First-principles data

| compound | symmetry | case | experimental value | functional | remark | top zone-centre optical mode [cm^-1] |
|---|---|---|---|---|---|---|
| K₂CdSnS₄ | I-42m, tetragonal | +1% isotropic strain within the (110) plane | - | PBEsol | without LO-TO splitting | 344 |
| YPSe₄ | P-1, triclinic | pressurized to 1.5 GPa | - | HSE06+D3 | without LO-TO splitting | 492 |
| BaH4O2BrCl | Cm | - | - | MACE-MPA-0 (machine-learned potential) | without LO-TO splitting | 3452 |
| Hf₂ZrIn | P4/mmm, tetragonal | - | - | HSE06 | without LO-TO splitting | 173 |
| La5Ag | P4/mmm | +2% biaxial strain in the (110) plane | - | r2SCAN | without LO-TO splitting | 97 |
| VSbO5 | P4/nmm | - | - | rVV10 | doubtful: it relaxed to a cell whose proportions differ from the given one's by over 8%; without LO-TO splitting | 929 |
| copper(I) tetrathiophosphate | P-43m, cubic | - | Cu3PS4 (Pmn21): highest zone-centre phonon = 539 cm⁻¹ (298 K, A' mode, IR and Raman) | BLYP | without LO-TO splitting | 365 |
| B₂NP | P3m1, trigonal | - | - | PBEsol | without LO-TO splitting | 960 |
| CdHgZn₂Se₄ | P-42m, tetragonal | fixed CdHgZn₂S₄ cell | - | r2SCAN | without LO-TO splitting | 263 |
| InVO4 | Cmcm | +0.8% uniaxial strain along [100] | unstrained InVO4 (Cmcm): highest zone-centre phonon = 918 cm⁻¹ (Raman) | r2SCAN | without LO-TO splitting | 943 |
| 4Hb-tantalum disulphide | - | - | TaS2 (2H, P63/mmc): highest zone-centre phonon = 404 cm⁻¹ (single crystal, 300 K, Raman spectroscopy) | rVV10 | without LO-TO splitting | 377 |
| ScBr₂I | P6₃/mmc, hexagonal | fixed TlBr₂I cell | - | r2SCAN | without LO-TO splitting | 151 |
| La₂PtAu | P4/mmm, tetragonal | - | - | PET-OMat-S (machine-learned potential) | without LO-TO splitting | 123 |
| Pb5C2Ge3 | R3m | at 4 GPa | - | PBEsol | without LO-TO splitting | 485 |
| B2 NiMn | Pm-3m | +1.5% uniaxial strain along [111] | - | MEAM (force field) | without LO-TO splitting | 313 |
| Cs₂Na₃AgF₆ | C2, monoclinic | - | - | PBEsol | without LO-TO splitting | 333 |
| TiSi₄C₅ | I-4, tetragonal | - | - | GFN1-xTB (tight binding) | without LO-TO splitting | 736 |
| CsNa2RhCl6 | R-3 | at 6 GPa | - | HSE06 | without LO-TO splitting | 352 |
| HgZn₂Te₃ | C222₁, orthorhombic | - | - | Stillinger-Weber (force field) | without LO-TO splitting | 269 |
| zincblende SiGe | F-43m, cubic | pressurized to 1.5 GPa | Si0.5Ge0.5 (diamond-type random alloy, Fd-3m): highest zone-centre phonon = 490 cm⁻¹ (film, 300 K, Raman scattering) | PET-OMAD-S (machine-learned potential) | without LO-TO splitting | 411 |
| SnSiS₄ | I-4, tetragonal | - | - | r2SCAN | without LO-TO splitting | 528 |
| Na₂MgSiTe₄ | I-42m, tetragonal | fixed Na₂MgSiSe₄ cell | - | MACE-MPA-0 (machine-learned potential) | without LO-TO splitting | 346 |
| Nb3Rh | Pm-3n | +1% biaxial strain in the (111) plane | - | MACE-MPA-0 (machine-learned potential) | without LO-TO splitting | 244 |
| Hf₃Te₂ | I4/mmm, tetragonal | +1.5% biaxial strain parallel to (001), zero out-of-plane strain | - | rVV10 | without LO-TO splitting | 165 |